Simulation summary

When MgHgS2 (P-4m2) (-1% uniaxial strain along [001]) is calculated with MS2, the V/N is 24.2 A^3/atom.
When Sc₂BAlN₄ (R3m) is calculated with PET-MAD-S 1.6 (machine-learned potential), the V/N is 9.1 A^3/atom.
We ran DFT (PBEsol) on IrCu (P4/mmm) and found that its V/N is 12.9 A^3/atom.
We ran PET-OMat-S (machine-learned potential) on ZnPbS₂ (P6₃mc) and found that its V/N is 27.0 A^3/atom.
When α-Ti (P63/mmc) (at 5 GPa) is calculated with DFT (LDA), the V/N is 15.6 A^3/atom. In experiments on Ti (P63/mmc) at ambient pressure, the volume is 17.66 Å³/atom (diffraction).
We ran DFT (PBE) on rock-salt strontium selenide (Fm3̄m) and found that its V/N is 31.2 A^3/atom. When SrSe (Fm-3m) is measured, the volume is 30.23 Å³/atom (diffraction).
When rhombohedral perovskite lanthanum aluminate is calculated with MACE-MPA-0 (machine-learned potential), the V/N is 11.2 A^3/atom. Measurements on it find a volume of 10.85 Å³/atom (diffraction).
When cubic lithium antimonide (under uniaxial strain of +0.8% in the [110] direction) is calculated with DFT (PBE), the V/N is 17.8 A^3/atom. In experiments on unstrained Li3Sb (Fm-3m), the volume is 17.75 Å³/atom (diffraction).
When MoPt2-type Pt₂V is calculated with DFT (PBEsol), the V/N is 14.1 A^3/atom. In the lab, it shows a volume of 14.39 Å³/atom (diffraction).
We ran optB88-vdW on Na (sodium) (Im3̄m) and found that its V/N is 35.7 A^3/atom. Measurements on it find a volume of 37.98 Å³/atom (78 K, diffraction).
We ran DFT (r2SCAN) on purple plague (AuAl₂) (Fm3̄m) ((001) plane strained biaxially by +2%) and found that its V/N is 18.4 A^3/atom. In experiments on unstrained AuAl2 (Fm-3m), the volume is 18.00 Å³/atom (diffraction).
When AgCuSn2 (P-3m1) is calculated with DFT (PBEsol), the V/N is 20.3 A^3/atom.
When fluorite ceria ((001) plane strained biaxially by -1.5%) is calculated with DFT (PBEsol), the V/N is 12.8 A^3/atom. Experimentally, unstrained CeO2 (Fm-3m) has a volume of 13.19 Å³/atom (295 K, diffraction).
We ran DFT (r2SCAN) on rock-salt scandium monosulfide (Fm3̄m) and found that its V/N is 17.7 A^3/atom. In experiments on it, the volume is 17.23 Å³/atom (diffraction).
When C54 TiSi2 (Fddd) (+1.5% uniaxial strain along [010]) is calculated with DFT (PBEsol), the V/N is 14.0 A^3/atom. Measurements on unstrained TiSi2 (Fddd) find a volume of 14.14 Å³/atom (diffraction).
When Ga₂Y (P6/mmm) ((112̄0) plane strained biaxially by -1.5%) is calculated with PET-OMAD-S (machine-learned potential), the V/N is 19.7 A^3/atom. In the lab, unstrained Ga2Y (P6/mmm) shows a volume of 21.05 Å³/atom (diffraction).
When OsRe₃ (Pm3̄n) is calculated with PET-OMat-S (machine-learned potential), the V/N is 15.1 A^3/atom.
We ran TPSS on HfSiC₂ (P3m1) and found that its V/N is 13.2 A^3/atom.
When GaN (gallium nitride) ((0001) plane strained biaxially by -2%) is calculated with Tersoff (force field), the V/N is 11.1 A^3/atom. Experimentally, unstrained GaN (P63mc) has a volume of 11.52 Å³/atom (diffraction).
When Al₂Ba₃Si₂ (Immm) is calculated with MACE-MPA-0 (machine-learned potential), the V/N is 31.3 A^3/atom. Experimentally, Al2Ba3Si2 (Immm) has a volume of 29.86 Å³/atom (diffraction).
We ran DFT (PBEsol) on Sr₂TeO (P4/mmm) and found that its V/N is 28.4 A^3/atom.
We ran DFT (PBEsol) on cubic strontium fluoride ((001) plane strained biaxially by -2.4%) and found that its V/N is 15.5 A^3/atom. In the lab, unstrained SrF2 (Fm-3m) shows a volume of 15.54 Å³/atom (diffraction).
We ran DFT (PBEsol) on PdHf₂ (I4/mmm) and found that its V/N is 18.8 A^3/atom. When it is measured, the volume is 19.48 Å³/atom (diffraction).
When fluorite calcium fluoride (at a pressure of 4 GPa) is calculated with PET-OMAD-S (machine-learned potential), the V/N is 12.7 A^3/atom. In the lab, CaF2 (Fm-3m) at ambient pressure shows a volume of 13.59 Å³/atom (diffraction).